First-principles data

Formula & Space group & System & Theory & Calculated E$_{gap}$ [eV] & observed \\
\hline
Cd3ZnO4 & P-43m & +1% biaxial strain in the (110) plane & r2SCAN+D3(BJ)-ATM & 0.18 & unstrained Cd3ZnO4 (alloy, Fm-3m): optical gap = 2.8 eV \\
Ag2S & P212121 & - & HISS & 0.30 & Ag2S (P21/c): band gap = 1.06 eV \\
GeHf$_{2}$ & No. 140 & - & HSE06 hybrid DFT & 0.00 & band gap = 0 eV (metallic, no gap) \\
CN$_{5}$Ta$_{6}$ & No. 38 & - & optB88-vdW & 0.00 & - \\
RaAsH & R3m & - & GGA-PBEsol & 0.73 & - \\
AuBi$_{3}$In$_{2}$ & No. 8 & - & GGA-PBEsol & 0.00 & - \\
Cr$_{2}$FeIr$_{9}$ & No. 164 & - & BLYP & 0.00 & - \\
BeTe & R-3m & - & PBEsol+D3(BJ) & 1.44 & BeTe (zinc blende, F-43m): band gap = 2.8 eV (300 K, indirect, optical reflection) \\
Cs4Sn3PbSb4 & P3m1 & -0.8% biaxial strain in the (10-10) plane & evGW@r2SCAN & 0.32 & - \\
AlPd & No. 166 & - & HSEsol & 0.00 & - \\
NaGaAs & C2/m & at 6 GPa & HSE12 & 1.16 & - \\
Ir$_{3}$Pt & No. 65 & - & HISS & 0.00 & - \\